Simulation summary

crystal; symmetry; system; measured; functional; result
CrVBi2; P-3m1; -0.8% biaxial strain in the (0001) plane; -; DFT-PBEsol; "lattice constant a 4.023 Å; lattice constant c 6.162 Å; density 10.01 g/cm³; mean distance to the nearest neighbour 2.780 Å; shortest distance from Bi to its first shell of neighbours 2.772 Å; longest distance from Bi to its first shell of neighbours 2.802 Å"
orthorhombic zinc silicon nitride; Pna21; -; a = 5.246, b = 6.28, c = 5.022 Å (powder XRD, on the paper's own axes); DFT-PBE; "lattice constant a 5.283 Å; lattice constant b 6.310 Å; lattice constant c 5.073 Å; density 4.772 g/cm³; mean distance to the nearest neighbour 1.828 Å; shortest distance from Zn to another atom 2.052 Å"
Sc2InAl3N6; Amm2; +1% biaxial strain in the (001) plane; -; DFT-PBE; "lattice constant a 4.436 Å; lattice constant b 4.440 Å; lattice constant c 12.81 Å; density 4.866 g/cm³; mean distance to the nearest neighbour 2.051 Å; shortest distance from Al to its first shell of neighbours 1.979 Å"
monoclinic WTiBi2O8; C2; -; -; DFT-PBE; "lattice constant a 7.118 Å; lattice constant b 11.45 Å; lattice constant c 5.048 Å; density 8.093 g/cm³; mean distance to the nearest neighbour 1.948 Å; β of the conventional cell 129.2 °"
monoclinic PtTiSi2; Pm; +3% uniaxial strain parallel to [100]; -; DFT-PBEsol; "lattice constant a 5.760 Å; lattice constant b 3.268 Å; lattice constant c 12.92 Å; density 8.168 g/cm³; mean distance to the nearest neighbour 2.498 Å; shortest distance from Ti to its first shell of neighbours 2.529 Å"
orthorhombic ordered Ge0.25Si0.75O2; Pmmm; at p = 15 GPa; -; DFT-PBEsol; "lattice constant a 2.706 Å; lattice constant b 5.892 Å; lattice constant c 5.915 Å; density 5.016 g/cm³; mean distance to the nearest neighbour 1.762 Å; shortest distance from Ge to its first shell of neighbours 1.817 Å"
hexagonal CuRb4PBr3; P-6m2; at p = 0.5 GPa; -; DFT-PBE; "lattice constant a 9.977 Å; lattice constant c 4.250 Å; density 3.065 g/cm³; mean distance to the nearest neighbour 3.105 Å; shortest distance from Cu to its first shell of neighbours 2.125 Å; longest distance from Cu to its first shell of neighbours 2.125 Å"
orthorhombic MoTiW2Se8; Pmm2; -; -; r2SCAN+D3(BJ); "lattice constant a 3.329 Å; lattice constant b 12.89 Å; lattice constant c 5.814 Å; density 7.607 g/cm³; mean distance to the nearest neighbour 2.529 Å; shortest distance from W to its first shell of neighbours 2.523 Å"
orthorhombic ReMoS2Te2; Imm2; ε_biax = -1.2% in the (001) plane; -; DFT-r2SCAN; "lattice constant a 6.939 Å; lattice constant b 7.259 Å; lattice constant c 10.44 Å; density 7.595 g/cm³; mean distance to the nearest neighbour 2.490 Å; shortest distance from Re to its first shell of neighbours 2.341 Å"
tetragonal GaSc4YN6; P4mm; at p = 6 GPa; -; DFT-PBEsol; "lattice constant a 3.161 Å; lattice constant c 13.51 Å; density 5.197 g/cm³; mean distance to the nearest neighbour 2.146 Å; shortest distance from Ga to its first shell of neighbours 2.025 Å; longest distance from Ga to its first shell of neighbours 2.237 Å"
monoclinic ordered GeS0.375Se0.625; C2/m; at p = 1 GPa; -; DFT-r2SCAN; "lattice constant a 13.47 Å; lattice constant b 7.782 Å; lattice constant c 6.744 Å; density 5.340 g/cm³; mean distance to the nearest neighbour 2.729 Å; shortest distance from Ge to its first shell of neighbours 2.705 Å"
hexagonal dilithium peroxide; P63/mmc; ε_biax = +0.75% in the (0001) plane; "unstrained LiO (P63/mmc): density 2.26 g/cm³; unstrained LiO (P63/mmc): a = 3.164, c = 7.724 Å (diffraction)"; DFT-PBEsol; "lattice constant a 3.149 Å; lattice constant c 7.549 Å; density 2.350 g/cm³; mean distance to the nearest neighbour 1.793 Å; shortest distance from O to its first shell of neighbours 1.531 Å; longest distance from O to its first shell of neighbours 1.531 Å"
ZrSnSe4; P-3m1; +2.4% biaxial strain in the (0001) plane; -; PBE+D3(BJ); "lattice constant a 3.873 Å; lattice constant c 23.67 Å; density 5.677 g/cm³; mean distance to the nearest neighbour 2.723 Å; shortest distance from Se to its first shell of neighbours 2.709 Å; longest distance from Se to its first shell of neighbours 2.738 Å"
monoclinic InAl5N4As2; Cm; +1.2% uniaxial strain parallel to [001]; -; DFT-PBEsol; "lattice constant a 12.65 Å; lattice constant b 3.451 Å; lattice constant c 8.306 Å; density 4.314 g/cm³; mean distance to the nearest neighbour 2.026 Å; shortest distance from In to its first shell of neighbours 2.131 Å"
monoclinic Sn3Ge2SiN8; Pm; -; -; DFT-r2SCAN; "lattice constant a 8.368 Å; lattice constant b 3.216 Å; lattice constant c 8.436 Å; density 5.397 g/cm³; mean distance to the nearest neighbour 1.861 Å; β of the conventional cell 119.6 °"
ReMoS2Se2; -; 2D sheet; -; DFT-PBE; "lattice constant a 3.194 Å; lattice constant b 5.650 Å; mean distance to the nearest neighbour 2.438 Å; height between the outermost atoms 3.473 Å; shortest distance from Mo to its first shell of neighbours 2.406 Å; longest distance from Mo to its first shell of neighbours 2.599 Å"